## Al2SbAs (P-4m2, no. 115), 1 + 1 superlattice
DFT (PBEsol) results
computed electronic band gap: 0.64 eV

## sulfur trioxide (SO3) (P21/c, no. 14)
HSE06+D3(BJ) results
computed electronic band gap: 7.78 eV

## scandium chloride (ScCl3) (R-3, no. 148)
r2SCAN0 results
computed electronic band gap: 6.25 eV

## CuPt-type AlInP2, -1% biaxial strain in the (0001) plane
HSE06 hybrid DFT results
computed electronic band gap: 1.97 eV
measured: In0.5Al0.5P (zincblende random alloy, F-43m): smallest direct gap 2.6 eV (film, low-temperature optical absorption)